Calculations on HMnO2 in Cmcm, No. 63 (in the unit cell of HCoO2) with GGA-PBEsol yield a magnetization M of 0.55 μB/atom. With PBE+U, we obtain for SrFePO5 in C2 a magnetization M of 0.21 μB/atom. With PW91, we obtain for Co2PdNi in Cmmm a magnetization M of 1.13 μB/atom. With SCAN, we obtain for BiRuFe2O6 in R3, No. 146 a magnetization M of 0.10 μB/atom. Calculations on a two-dimensional crystal of TiVO4 (in-plane strain: +0.8%, biaxial) with GGA-PBEsol yield a magnetization M of 0.17 μB/atom. Calculations on EuMg2Sb2 in P-3m1, No. 164 with WC yield a magnetization M of 1.40 μB/atom. In experiments on EuMg2Sb2 (P-3m1), the saturation moment per atom is 1.4 μB (trigonal CaAl2Si2-type, single crystal, in a saturating field, 1.8 K, isothermal magnetization up to 5.5 T). With GGA-PBE, we obtain for gadolinium aluminate in R-3c, No. 167 (uniaxially strained by +2% along [1-100]) a magnetization M of 1.40 μB/atom. Calculations on VSSe in P-6m2, No. 187 with LDA yield a magnetization M of 0.17 μB/atom.